First-principles data

Task: estimate the r²SCAN result for magnesium incorporated on the silicon sublattice in CaF2-type cobalt disilicide (substitution level 1/16).
Answer: cell length a 5.354 Å, mean dopant–neighbour distance over the 4 closest atoms 2.416 Å and volumetric strain based on volume per atom 2.227 %

Task: estimate the r²SCAN result for Sc5AlN6 in Pmmm.
Answer: cell length a 3.126 Å, b 4.463 Å and unit cell dimension c 9.374 Å

Q: What does r²SCAN give for cadmium incorporated on the silver sublattice (site 1 of 2) in CaAg6In6 in C2/m (substitution level 1/12)?
A: The cell length a is 11.41 Å, the b is 9.724 Å, the unit cell dimension c is 5.772 Å, the mean dopant–neighbour distance over the 10 closest atoms is 2.996 Å and the volumetric strain based on volume per atom is 0.989 %.

Task: estimate the r2SCAN+rVV10 result for chromium incorporated on the tungsten sublattice in h-ditungsten trinitride (substitution level 1/16).
Answer: cell length a 2.880 Å, unit cell dimension c 15.33 Å, mean dopant–neighbour distance over the 6 closest atoms 2.065 Å and volumetric strain based on volume per atom -0.930 %

Task: estimate the r2SCAN+rVV10 result for AsNbO4 in P-1.
Answer: cell length a 5.117 Å, b 5.119 Å and unit cell dimension c 6.743 Å

Q: What does r²SCAN give for zirconium incorporated on the hafnium sublattice in Hf2Co6B in P4/mmm (substitution level 1/8)?
A: The cell length a is 3.815 Å, the unit cell dimension c is 7.304 Å, the mean dopant–neighbour distance over the 12 closest atoms is 2.668 Å and the volumetric strain based on volume per atom is 0.198 %.

Q: What does GGA-PBEsol give for CsKZnSn in P2_1/m?
A: The cell length a is 6.495 Å, the b is 6.405 Å and the unit cell dimension c is 7.679 Å.

Task: estimate the r²SCAN result for chromium mononitride in I4/mmm.
Answer: cell length a 2.939 Å and unit cell dimension c 4.133 Å

Q: What does GGA-PBEsol give for Fe11Co in P-6m2?
A: The cell length a is 2.428 Å and the unit cell dimension c is 23.08 Å.

Q: What does r²SCAN give for selenium incorporated on the arsenic sublattice in In2AlAs2Sb in I-4m2 (substitution level 1/10)?
A: The cell length a is 4.339 Å, the unit cell dimension c is 18.39 Å, the mean dopant–neighbour distance over the 4 closest atoms is 2.700 Å and the volumetric strain based on volume per atom is 1.482 %.

Task: estimate the r²SCAN result for sulfur incorporated on the oxygen sublattice (site 2 of 4) in Ba3ZrTa2O9 in P4/mmm (substitution level 1/18).
Answer: cell length a 4.135 Å, unit cell dimension c 12.82 Å, mean dopant–neighbour distance over the 2 closest atoms 2.410 Å and volumetric strain based on volume per atom 3.798 %

Q: What does r²SCAN give for Yb5Si3 in P6_3/mcm?
A: The cell length a is 8.509 Å, the unit cell dimension c is 6.418 Å, the volumetric mass density is 7.835 g/cm3, the average nearest-neighbor distance is 2.941 Å and the min. internuclear distance is 2.885 Å.
Experiment gives Yb5Si3 (P63/mcm) a = 8.23, c = 6.19 Å (Mn5Si3 type) and a density of 8.682 g/cm³ (X-ray).

Q: What does GGA-PBEsol give for titanium incorporated on the chromium sublattice (8-fold site) in Cr4VTe8 in P-3m1 (substitution level 1/8)?
A: The cell length a is 7.819 Å, the unit cell dimension c is 5.836 Å, the mean dopant–neighbour distance over the 8 closest atoms is 2.767 Å and the volumetric strain based on volume per atom is 0.691 %.

Task: estimate the r²SCAN result for AlGa2PAs2 in C2/m.
Answer: cell length a 6.378 Å, b 11.31 Å, unit cell dimension c 3.675 Å, volumetric mass density 5.325 g/cm3, average nearest-neighbor distance 2.579 Å and average distance from Al to its 6 nearest neighbors 2.612 Å

Task: estimate the GGA-PBEsol result for UPb2 in Cmmm.
Answer: cell length a 4.475 Å, b 14.76 Å, unit cell dimension c 4.783 Å, volumetric mass density 13.72 g/cm3, average nearest-neighbor distance 3.234 Å and min. internuclear distance 3.181 Å

Task: estimate the r²SCAN result for Sn substituting for Ga (next to 3 N and 1 P) in Ga3N2P in R3 (1 in 12).
Answer: cell length a 5.997 Å, unit cell dimension c 16.79 Å, mean dopant–neighbour distance over the 4 closest atoms 2.342 Å and volumetric strain based on volume per atom 3.050 %

Task: estimate the HSE result for CdHfO3 in R-3.
Answer: cell length a 5.504 Å, unit cell dimension c 15.02 Å, volumetric mass density 8.569 g/cm3, average nearest-neighbor distance 2.079 Å and average distance from Hf to its 6 nearest neighbors 2.084 Å

Task: estimate the r²SCAN result for Ca2Ir2In in P4/mbm.
Answer: cell length a 6.918 Å, unit cell dimension c 4.563 Å, volumetric mass density 8.810 g/cm3, average nearest-neighbor distance 2.740 Å and min. internuclear distance 2.474 Å

Q: What does r²SCAN give for Sn3Ge6Si14P in P1 (distant pair)?
A: The cell length a is 10.52 Å, the b is 10.53 Å, the unit cell dimension c is 11.27 Å and the shortest P–P distance is 4.498 Å.

Q: What does rVV10 give for Sb4SeTe5 in Cm?
A: The cell length a is 7.547 Å, the b is 4.355 Å and the unit cell dimension c is 20.30 Å.

Q: What does HSE give for Al2SSe2 in Imm2?
A: The cell length a is 3.827 Å, the b is 11.41 Å, the unit cell dimension c is 5.609 Å, the volumetric mass density is 3.309 g/cm3, the average nearest-neighbor distance is 2.280 Å and the average distance from S to its 2 nearest neighbors is 2.182 Å.

Task: estimate the GGA-PBEsol result for sodium incorporated on the titanium sublattice in dititanium carbide in I4_1/amd (substitution level 1/16).
Answer: cell length a 6.083 Å, unit cell dimension c 8.594 Å, mean dopant–neighbour distance over the 3 closest atoms 2.391 Å and volumetric strain based on volume per atom 1.798 %

Task: estimate the r²SCAN result for strontium incorporated on the potassium sublattice (12-fold site) in Ruddlesden-Popper K3Zn2F7 (substitution level 1/6).
Answer: cell length a 4.112 Å, unit cell dimension c 21.25 Å, mean dopant–neighbour distance over the 12 closest atoms 2.798 Å and volumetric strain based on volume per atom 3.626 %

Q: What does r²SCAN give for Co2NiB in I-4?
A: The cell length a is 8.404 Å, the unit cell dimension c is 4.140 Å, the volumetric mass density is 8.512 g/cm3, the average nearest-neighbor distance is 2.095 Å and the min. internuclear distance is 2.069 Å.

Task: estimate the r²SCAN result for CaMg4Ge3 in P4/mmm.
Answer: cell length a 4.468 Å, unit cell dimension c 8.777 Å, volumetric mass density 3.366 g/cm3, average nearest-neighbor distance 2.748 Å and average distance from Ca to its 16 nearest neighbors 3.483 Å

Q: What does r²SCAN give for Ti2Ru2NiAl in P3m1?
A: The cell length a is 4.243 Å and the unit cell dimension c is 5.250 Å.

Task: estimate the r²SCAN result for In3Al2P5 in Cm.
Answer: cell length a 7.015 Å, b 4.051 Å and unit cell dimension c 16.74 Å

Q: What does HSE06+D3 give for 16H polytype of cadmium(II) iodide in P6_3mc?
A: The cell length a is 4.275 Å, the unit cell dimension c is 56.44 Å, the volumetric mass density is 5.445 g/cm3, the average nearest-neighbor distance is 3.001 Å and the avg. interlayer spacing is 7.055 Å.
When it is measured, a = 4.24, c = 54.68 Å (diffraction). When CdI2 (phase not stated) is measured, the density is 5.64 g/cm³.

Task: estimate the r²SCAN result for NaLiBa2H6 in P4/mmm.
Answer: cell length a 4.134 Å and unit cell dimension c 8.202 Å

Task: estimate the HSE06+D3 result for arsenic incorporated on the antimony sublattice in tetradymite-type Sb2SeTe2 in R-3m (As doping level: 3.85%).
Answer: cell length a 4.165 Å, unit cell dimension c 30.11 Å, mean dopant–neighbour distance over the 6 closest atoms 2.901 Å and volumetric strain based on volume per atom -0.751 %

Task: estimate the GGA-PBEsol result for palladium incorporated on the rhodium sublattice in cubic Laves phase PuRh2 (substitution level 1/16).
Answer: cell length a 7.420 Å, mean dopant–neighbour distance over the 6 closest atoms 2.636 Å and volumetric strain based on volume per atom 0.381 %

Task: estimate the r²SCAN result for bismuth incorporated on the titanium sublattice in r-TiAl2 (substitution level 1/8).
Answer: cell length a 3.993 Å, unit cell dimension c 24.71 Å, mean dopant–neighbour distance over the 12 closest atoms 2.939 Å and volumetric strain based on volume per atom 4.498 %